Simulation summary

When TiAu4 (I4/m) (+1.5% uniaxial strain along [110]) is calculated with EAM (force field), the elastic strain energy is 0.659 meV per atom and the stress along the uniaxial loading direction (positive for tension) is 0.774 GPa.
When Ca₂IrInO₆ (calcium iridium indium oxide) (C2/m, #12) (using the Sr₂IrInO₆ cell parameters) is calculated with vdW-DF-C09, the net magnetization is 0.19 μB/atom.
When ordered In₀.₂Sc₀.₈N (I4/m, #87) is calculated with PET-MAD-S 1.6 (machine-learned potential), the elastic stiffness constant C44 is 156.0 GPa, the νH is 0.199, the longitudinal wave velocity of the polycrystalline aggregate is 8.467 km s⁻¹, the transverse elastic wave velocity in the polycrystal is 5.188 km s⁻¹ and the elastic-constant Debye temperature TD is 753.8 K.
We ran EV93 on Ba2 Br1 P1 (R3̄m, #166) and found that its orientationally averaged electronic relative permittivity εr,∞ is 4.916 and its isotropically averaged refractive index n(λ → ∞) is 2.217.
When TaPtSi (tantalum platinum silicide) (Cmcm, #63) is calculated with HSE06 hybrid DFT (remark: doubtful: it includes the strain energy of another functional's geometry), the E_form is -0.66 eV/atom.
When Se2 Te4 V3 (P3m1, #156) is calculated with PBEsol+DMFT, the highest long-lived on-site d-electron moment in the paramagnetic (PM) phase is 0.769 μ_B, the largest instantaneous d-shell magnetic moment is 1.989 μ_B and the mass enhancement factor is 1.746.
We ran DFT (PBEsol) on the Ti-Ru-Ni-Bi compound Ti₂RuNiBi₂ (I4̄2d, #122) and found that its calculated E_gap is 0.34 eV.
In the lab, C40H60N2O6 (P-1) shows a = 5.097, b = 10.746, c = 16.604 Å (single crystal, 120 K, single-crystal X-ray diffraction, on the paper's own axes). When C₄₀H₆₀N₂O₆ (P1̄, #2) (at 4 GPa) is calculated with rVV10, the cell parameter a is 4.557 Å, the b-axis length is 10.05 Å, the density is 1.511 g cm⁻³, the average nearest-neighbor distance is 1.125 Å, the distance from nitrogen to the closest atom in its first coordination shell is 1.357 Å and the longest N–X distance (X = first-shell neighbor) is 1.469 Å.
When the Co-Ir-Ni-Ga compound Co₂IrNi₃Ga₂ (P4̄m2, #115) is calculated with DFT (PBEsol), the K0 is 220 GPa.
We ran HSE06 hybrid DFT on AgLiCdSiSe4 (I-4) and found that its V/N is 24.9 Å³/atom.
When perovskite lanthanum indium oxide is calculated with r2SCAN meta-GGA, the CBM effective mass is 0.47 mₑ.
We ran DFT (PBEsol) on Ba₂Bi₂O₅ (barium bismuth oxide) (P2₁/c, #14) (-0.75% [010] uniaxial strain) and found that its CBM effective mass is 0.61 mₑ.
When Br3 Ge1 H4 N1 (R3, #146) (using the H₄GeNCl₃ cell parameters) is calculated with rev-vdW-DF2 (remark: doubtful: it relaxed to a cell whose proportions differ from the given one's by over 8%), the onset of the high-absorption region (α ≥ 10/μm) is 1.718 eV, the reflectivity R(λ = 589 nm) is 29.14 %, the RI at 589 nm is 3.035, the imaginary refractive index (589 nm) is 0.923, the RI at 193 nm is 1.890 and the imaginary refractive index (193 nm) is 0.762.
When AlO (P41212) is calculated with r2SCAN meta-GGA, the hole effective mass mh* harmonically averaged over directions is 1.804 mₑ, the GH is 42.49 GPa, the polycrystalline Young's modulus (Hill) is 112.5 GPa, the elastic stiffness constant C11 is 123.9 GPa and the elastic stiffness constant C12 is 92.73 GPa.
When the Ag-Cu-In compound Ag₄CuIn₃ (P3m1, #156) (biaxially strained by +1.6% in the (112̄0) plane, cell otherwise fixed) is calculated with DFT (PBEsol), the electronic DOS in a window of about ±0.2 eV centered on the Fermi energy is 0.283 states/eV per atom, the elastic strain energy is 5.358 meV per atom and the ⟨σ∥⟩ (tension positive) is 2.931 GPa.
We ran BEEF-vdW on B3 N2 Zr6 (C2/m, #12) (using the Zr₆C₃N₂ cell parameters) and found that its electronic DOS in a window of about ±0.4 eV centered on the Fermi energy is 0.428 states/eV per atom.